| Compound | Space group | System | Functional | Result | lab value |
|---|---|---|---|---|---|
| UBa2Na2O2S4 | P-1, no. 2 | +4.5% (001) biaxial strain, out-of-plane dimension fixed | DD-r2SCANH | computed E_g (direct) 3.288 eV | - |
| cesium hexafluorobromate | R-3m, no. 166 | - | RS-DDH | computed E_g (direct) 7.188 eV | - |
| ordered Zn0.5Cd0.5Se2 | P21/c, no. 14 | shear strain of +2.25% between the [001] and [010] directions | HSE | computed E_g (direct) 1.838 eV; E_strained − E_unstrained 1.114 meV/atom; tangential stress 0.697 GPa | - |
| cubic lead zirconate | Pm-3m, no. 221 | - | r2SCAN+rVV10 | computed E_g (direct) 2.823 eV | - |
| RhRbS2 | R-3m, no. 166 | - | r2SCAN+SOC | computed E_g (direct) 1.536 eV | - |
| PbTi4O9 | C2 | on the lattice of PbGe4O9 | evGW@r2SCAN | computed E_g (direct) 5.766 eV | - |
| ScGe2SbTe5 | P3m1 | - | MS2 | computed E_g (direct) 0.458 eV | - |
| BTe3O3F15 | P63/m, no. 176 | +3% (0001) biaxial strain, out-of-plane dimension fixed | rVV10 | computed E_g (direct) 3.431 eV | - |
| C6H9NO4S | P21/c | - | evGW0@r2SCAN | computed E_g (direct) 6.576 eV | - |
| TiLi2Na2S2O2 | C2/m, no. 12 | - | HSE | computed E_g (direct) 1.255 eV | - |
| PbCd3S2Te2 | R3m, no. 160 | using the Cd3HgS2Te2 cell parameters | HSE | computed E_g (direct) 1.514 eV | - |
| Ga2SrTe4 | Cccm, no. 66 | - | GLLB-SC | computed E_g (direct) 1.216 eV | Ga2SrTe4 (I4/mcm): band gap = 0.93 eV (powder, 295 K, diffuse reflectance) |